Computed values

Task: estimate the HSE06 hybrid DFT result for Ca2RhAgN (space group P4/mmm).
Answer: DOS within ~0.4 eV of E$_{F}$ 0.328 states/eV per atom

Q: What does rev-vdW-DF2 give for Cu$_{2}$ZnAsS$_{4}$ (space group I$\bar{4}$2m) (remark: doubtful: it includes the strain energy of another functional's geometry)?
A: The E$_{form}$ is -0.4 eV per atom.

Q: What does r2SCAN meta-GGA give for Au$_{2}$AgNiIn$_{2}$ (space group C2)?
A: The lowest ω$_{opt}$(Γ) (< 0 if imaginary) is 31.47 1/cm.

Task: estimate the DFT (PBEsol) result for Sr$_{2}$ScAg$_{3}$ (space group P4/mmm) (remark: without LO-TO splitting).
Answer: top zone-centre optical mode 165 1/cm

Q: What does DFT-LDA give for LaBiO$_{2}$Se (space group P2$_{1}$/m) (uniaxial [001] strain of -1.5%)?
A: The calculated minimum vertical band gap is 2.322 eV.

Task: estimate the r2SCAN meta-GGA result for Cs$_{2}$Rb$_{2}$BeAsP (space group R3m).
Answer: m$_{h}$* (harmonic average over directions) 1.507 mₑ, maximum phonon frequency at Γ (simulation cell) 828.3 1/cm and energy relative to the composition-weighted average of Cs$_{2}$Rb$_{2}$BeP$_{2}$ and Cs$_{2}$Rb$_{2}$BeAs$_{2}$ in their R$\bar{3}$m forms 0.308 meV atom⁻¹

Measurements on AlAs (F-43m) find a volume of 22.67 Å³/atom (diffraction).
Task: estimate the DFT (PBEsol) result for SC16 aluminium arsenide.
Answer: volume 21 Å^3/atom

Q: What does HSE06 hybrid DFT give for Sr$_{2}$Bi$_{2}$O$_{2}$Te$_{3}$ (space group C2/m)?
A: The calculated bandgap is 1.3 eV.

Task: estimate the DFT-LDA result for TiHf$_{3}$Mo$_{2}$C$_{3}$ (space group P3m1) (lattice fixed to that of TiNb$_{3}$Mo$_{2}$C$_{3}$).
Answer: DOS within ~0.2 eV of E$_{F}$ 0.971 states/eV per atom

Task: estimate the DFT-LDA result for ordered In$_{0.5}$Ga$_{0.5}$S (space group P2$_{1}$/m) (ε$_{biax}$ = +1.6% in the (010) plane) (remark: without LO-TO splitting).
Answer: top zone-centre optical mode 420 1/cm

Q: What does r2SCAN meta-GGA give for BeCdO$_{2}$ (space group I$\bar{4}$2d)?
A: The unit-cell edge length a is 4.665 Å, the c-axis lattice parameter is 7.678 Å, the calculated density is 6.098 g/cm³, the mean nearest-neighbor separation is 1.804 Å, the min. Cd–1NN distance is 2.227 Å and the longest Cd bond length in the first coordination shell is 2.227 Å.

Q: What does DFT (PBEsol) give for Ru$_{2}$ZnAl$_{3}$ (space group Cmmm) (remark: without LO-TO splitting)?
A: The top zone-centre optical mode is 367 1/cm.

Q: What does PET-OMat-S (machine-learned potential) give for Mo$_{2}$Au (space group Fmmm)?
A: The maximum phonon frequency at Γ (simulation cell) is 206.8 1/cm.

Task: estimate the HSE06 hybrid DFT result for ordered AuGe$_{0.5}$Si$_{0.5}$S$_{2}$ (space group Fmm2) (lattice fixed to that of Ag$_{2}$GeSiS$_{4}$).
Answer: calculated bandgap 1.9 eV

Task: estimate the DFT (PBEsol) result for ordered In$_{0.5}$Al$_{0.5}$N (space group R$\bar{3}$m) (ε$_{biax}$ = +2.4% in the (0001) plane).
Answer: lowest ω$_{opt}$(Γ) (< 0 if imaginary) 175.7 1/cm

Q: What does vdW-DF give for hR24-tungsten triboride (space group R$\bar{3}$m)?
A: The DOS within ~0.2 eV of E$_{F}$ is 0.109 states/eV per atom.

Task: estimate the BLYP result for InAl$_{2}$N$_{3}$ (space group Cc).
Answer: calculated minimum vertical band gap 2.187 eV

Q: What does DFT (PBEsol) give for CoTeO (space group P4/nmm) (remark: doubtful: the run may have ended in a false, metastable or unconverged electronic or spin state)?
A: The unit-cell edge length a is 3.890 Å, the c-axis lattice parameter is 6.743 Å, the calculated density is 6.593 g/cm³, the mean nearest-neighbor separation is 2.152 Å and the mean interatomic distance between cobalt and its 4 nearest neighbouring atoms is 1.976 Å.

Task: estimate the r2SCAN meta-GGA result for BaCu2GeS4 (space group P3121) (+0.8% biaxial strain in the (0001) plane).
Answer: E$_{strain}$ 0.954 meV atom⁻¹ and average in-plane stress (σ$_{xx}$ + σ$_{yy}$)/2 (tensile > 0) 0.874 GPa

Q: What does DFT (PBEsol) give for FeGeF$_{6}$ (space group R$\bar{3}$)?
A: The DOS within ~0.2 eV of E$_{F}$ is 0.642 states/eV per atom, the spin polarisation in the vicinity of the Fermi level is -100 %, the shear modulus (VRH average) is 26.15 GPa, the Young's modulus (Voigt–Reuss–Hill average) is 60.17 GPa, the C11 is 52.88 GPa and the C12 is -3.00 GPa.

Q: What does PET-OMAD-S (machine-learned potential) give for Ti$_{3}$Mo (space group Cmmm) (remark: without LO-TO splitting)?
A: The top zone-centre optical mode is 256 1/cm.

Q: What does HSE06 hybrid DFT give for HfSTe (space group C2/m)?
A: The calculated bandgap is 0.0 eV.

Q: What does CHGNet 0.3.0 (machine-learned potential) give for Nb3Ru (space group Fm-3m) (remark: without LO-TO splitting)?
A: The top zone-centre optical mode is 139 1/cm.

Q: What does DFT (PBEsol) give for LaYBi$_{2}$ (space group R$\bar{3}$m)?
A: The DOS within ~0.2 eV of E$_{F}$ is 0.163 states/eV per atom, the ⟨v$_{F}$⟩ is 6.038 10⁵ m/s, the shear modulus (VRH average) is 29.93 GPa, the Young's modulus (Voigt–Reuss–Hill average) is 76.22 GPa, the C11 is 94.61 GPa and the C12 is 29.58 GPa.

Q: What does DFT (PBEsol) give for LiFeCl$_{6}$ (space group P$\bar{1}$) (lattice fixed to that of LiRuCl$_{6}$)?
A: The magnetic moment per atom is 0.0 μ_B/atom.

Task: estimate the DFT-LDA result for chalcopyrite lithium selenogallate.
Answer: E$_{form}$ -0.9 eV per atom

Q: What does HSE06 hybrid DFT give for ordered KAlSe$_{1.5}$Te$_{0.5}$ (space group C2) (lattice fixed to that of Ag$_{2}$Al$_{2}$Se$_{3}$Te)?
A: The calculated minimum vertical band gap is 3.592 eV.

Task: estimate the DFT (PBEsol) result for TiNbSi (space group I4mm).
Answer: c-axis Drude plasma frequency 4.345 eV, ρ × λ (directional average) 11.52 10⁻¹⁶ Ω m², basal-plane resistivity scaling figure of merit (ρ$_{0λ}$) 13.89 10⁻¹⁶ Ω m², ρλ along the c-axis 8.580 10⁻¹⁶ Ω m², Poisson's ratio ν$_{H}$ in the Hill approximation 0.291 and aggregate compressional wave velocity V$_{P}$ 6.803 km/s

Q: What does DFT (PBEsol) give for Hf$_{3}$TaTi$_{6}$Ir$_{2}$ (space group R3m)?
A: The DOS within ~0.4 eV of E$_{F}$ is 1.097 states/eV per atom, the shear modulus (VRH average) is 63.54 GPa, the Young's modulus (Voigt–Reuss–Hill average) is 168.4 GPa, the maximum phonon frequency at Γ (simulation cell) is 377.6 1/cm, the energy relative to the composition-weighted average of Ta$_{2}$Ti$_{3}$Ir and Hf$_{2}$Ti$_{3}$Ir in their R$\bar{3}$m forms is 1.154 meV atom⁻¹ and the Poisson's ratio ν$_{H}$ in the Hill approximation is 0.325.

Task: estimate the evGW@r2SCAN result for CdIn2SiN4 (space group I-42m) (at 10 GPa).
Answer: calculated bandgap 2.0 eV

Q: What does LAK give for Pt4Sn3SiS4 (space group P1)?
A: The calculated bandgap is 1.1 eV.

Task: estimate the HSE06 hybrid DFT result for Rb$_{5}$LiO$_{6}$ (space group Imm2) (remark: doubtful: the cell and its end members may not have kept one structure).
Answer: energy relative to the composition-weighted average of RbO and LiO in their Immm forms 22.04 meV atom⁻¹